* Cr2MoO9 [P4/mmm]: LDA volume 12 Å³/atom
* orthorhombic intermetallic FePtNi<sub>2</sub> [Pmmm], (001) in-plane biaxial strain of +2.4%: PBEsol computed band gap 0.0 eV
* w-BN, uniaxial [11-20] strain of -1.5%: HSE06@PBE computed smallest direct gap 9.961 eV; vs measured: BN (hexagonal layered, P63/mmc): smallest direct gap 6.36 eV (film, 300 K, photocurrent excitation spectroscopy)
* NaTl-type LiZn [Fd-3m]: LDA volume 13 Å³/atom; vs measured: volume 15.14 Å³/atom (diffraction)
* tetragonal intermetallic NiFe [P4/mmm]: r²SCAN+rVV10 net moment 1.7 μB/atom; vs measured: Fe0.5Ni0.5 (alloy, Fm-3m): saturation moment per atom 1.56 μB (single crystal, 300 K, disordered, volume magnetization)
* trigonal silver gold oxide (AgAuO<sub>2</sub>) [P-3m1]: PBEsol+D3 (remark: doubtful: it includes the strain energy of another functional's geometry) energy of formation 0.3 eV/atom
* hexagonal B1 P1 [P-6m2]: r²SCAN+rVV10 shear modulus (Hill average) 46.92 GPa, Young's modulus (Hill average) 115.4 GPa, energy relative to the P63/mmc structure 4.42 meV/atom, Poisson's ratio (Hill average) 0.230; vs measured: B1 P1 (F-43m): shear modulus 136 GPa, Young's modulus 362 GPa (polycrystal, nanoindentation), Poisson's ratio 0.19
* In6N5P [Cm]: MACE-MPA-0 (machine-learned potential) energy of formation 0.1 eV/atom
* trigonal As1 B1 In2 P2 [P3m1]: MACE-MPA-0 (machine-learned potential) elastic constant C11 60.46 GPa, elastic constant C12 74.53 GPa, elastic constant C13 52.83 GPa, elastic constant C33 145.3 GPa, elastic constant C44 15.65 GPa
* trigonal N2 Si1 Zn1 [P3m1], uniaxial [0001] strain of +2%: LDA mean electron mass 0.26 m_e
* tetragonal silver palladium manganese arsenide (AgPdMn<sub>2</sub>As<sub>2</sub>) [P-4m2]: SevenNet-l3i5 (machine-learned potential) (remark: not the ground state) lowest optical phonon at the zone centre (negative if imaginary) 34.51 cm⁻¹
* hexagonal intermetallic CoMn [P-6m2]: SevenNet-l3i5 (machine-learned potential) volume 10 Å³/atom
* orthorhombic gallium aluminum phosphide (GaAl<sub>2</sub>P<sub>3</sub>) [Cmc2<sub>1</sub>], Cmc21 configuration, 56% heteroatomic pairs: MS2 (remark: doubtful: it includes the strain energy of another functional's geometry) energy relative to the Cm order 0.238 meV/atom
* monoclinic magnesium zinc chloride (Mg<sub>2</sub>ZnCl<sub>6</sub>) [C2/m], (100) in-plane biaxial strain of -1%: LDA computed smallest direct gap 4.471 eV
* tetragonal Br4 C1 Mg4 [I4/mmm], 6 GPa: r²SCAN change in volume -8.378 %
* Ruddlesden–Popper Sr<sub>3</sub>V<sub>2</sub>O<sub>7</sub> [I4/mmm]: PBE volume 13 Å³/atom
* monoclinic ordered Hf<sub>0.5</sub>Ti<sub>0.5</sub>O<sub>2</sub> [Pc], using the HfZrO<sub>4</sub> cell parameters: r²SCAN computed band gap 3.1 eV; vs measured: Hf0.5Ti0.5O2 (orthorhombic, Pbcn): optical gap 3.42 eV (nanostructure, nanocrystalline sputtered film, allowed indirect transition, optical transmission)
* Hf1 S2 Se2 V1, 2D sheet, uniaxially strained by -1% along a shortest lattice vector: PBEsol transverse strain in the plane 0.187 %
* CaIn2Te4 [I-4]: SevenNet-l3i5+D3(BJ) (machine-learned potential) energy of formation -0.6 eV/atom
* orthorhombic N2 O1 Ti2 [Cmc2<sub>1</sub>]: LDA volume 16 Å³/atom
* trigonal ordered HgSe<sub>0.5</sub>Te<sub>0.5</sub> [P3m1]: PBE volume 34 Å³/atom
* tetragonal O2 Pb1 Te1 Ti1 [P4mm]: PBEsol (remark: doubtful) static permittivity 161
* tetragonal intermetallic NiMn [P4/mmm], uniaxial [001] strain of +1.5%: MEAM (force field) energy relative to the unstrained cell 0.924 meV/atom, uniaxial stress, positive in tension 1.713 GPa
* TiSnGe2O8 [Cmmm]: PBEsol transverse speed of sound in a polycrystal 4.398 km/s, elastic Debye temperature 669.1 K
* TaNb2CN2 [Immm]: PBEsol density of states within about 0.2 eV of the Fermi level 0.424 states/eV per atom
* orthorhombic intermetallic TiTa<sub>2</sub>Al<sub>9</sub> [Fmmm]: PBEsol longest distance from Ti to its first shell of neighbours 2.862 Å
* cubic SrTiO<sub>3</sub> [Pm-3m], 5 GPa: rigid-ion Morse (force field) volume 12 Å³/atom; vs measured: SrTiO3 (Pm-3m) at ambient pressure: volume 11.85 Å³/atom (diffraction)
* cubic potassium hydride (KH) [Fm-3m]: PBEsol lattice constant a 5.576 Å, density 1.537 g/cm³, mean distance to the nearest neighbour 2.788 Å; vs measured: a = 5.71 Å (rock salt), density 1.43 g/cm³ (B1)
* cubic copper aluminum chromium sulfide (CuAlCr<sub>4</sub>S<sub>8</sub>) [F-43m]: PBE net moment 0.9 μB/atom
* trigonal ordered Sn<sub>0.5</sub>Si<sub>0.125</sub>Ge<sub>0.375</sub> [P3m1]: LAK density of states within about 0.2 eV of the Fermi level 0.073 states/eV per atom
* tetragonal rubidium indium sulfide (RbInS<sub>2</sub>) [I4/mcm]: PBEsol hole mass (harmonic mean over directions) 0.718 m_e, shear modulus (Hill average) 14.29 GPa, Young's modulus (Hill average) 35.99 GPa, elastic constant C11 45.40 GPa, elastic constant C12 9.30 GPa
* cubic intermetallic CoTi [Pm-3m]: PBEsol (remark: doubtful) net moment 0.4 μB/atom